First-principles data

Mg2CdZn2O5 [No. 119] by HISS => calculated smallest direct gap 3.637 eV, hole mass (harmonic mean over directions) 1.144 m_e, shear modulus (Hill average) 43.13 GPa, Young's modulus (Hill average) 117.1 GPa, elastic constant C11 219.3 GPa, elastic constant C12 69.48 GPa
Fe4Ir [I4/m], +3% uniaxial strain along [110], other dimensions held by r2SCAN => lowest optical phonon at the zone centre (negative if imaginary) 154.8 cm⁻¹
InB3N4 [No. 215] by r2SCAN => electron effective mass 0.82 electron masses
La2AlGaO6 [No. 148] by HSE06 => density 6.925 g/cm³, mean distance to the nearest neighbour 2.018 Å, lattice constant a 5.442 Å, lattice constant c 13.20 Å, mean distance from Al to its 6 nearest neighbours 1.904 Å, mean distance from Ga to its 6 nearest neighbours 1.972 Å
PdCu2 [No. 12], +2.4% uniaxial strain along [100] by MEAM (force field) (remark: without LO-TO splitting) => highest zone-center phonon 204 cm⁻¹
In6PAs4Sb [No. 25] by r2SCAN => volume 29 Å³ per atom
CaBiO3 [No. 146], at 5 GPa by PBEsol => static dielectric constant 17
Sn4SSe3 [Pmmm] by SevenNet-0 (machine-learned potential) => volume 27 Å³ per atom
Y3NiGa3Si2 [No. 189] by PBEsol => lowest optical phonon at the zone centre (negative if imaginary) 118.8 cm⁻¹, resistivity from phonons at 300 K (in the basal plane) 34.21 μΩ cm, resistivity from phonons at 300 K (along c) 44.28 μΩ cm, electron-phonon coupling constant λ 0.338, electrons' mean free path at 300 K 6.212 nm
CaLa2Zn3 [P4/mmm] by PBEsol => volume 25 Å³ per atom
Al4SnSiS2 [No. 82] by LDA => electron effective mass 0.33 electron masses
MgTe [No. 136] by LDA => volume 34 Å³ per atom; vs measured: MgTe (P63mc): volume = 33.00 Å³/atom (diffraction)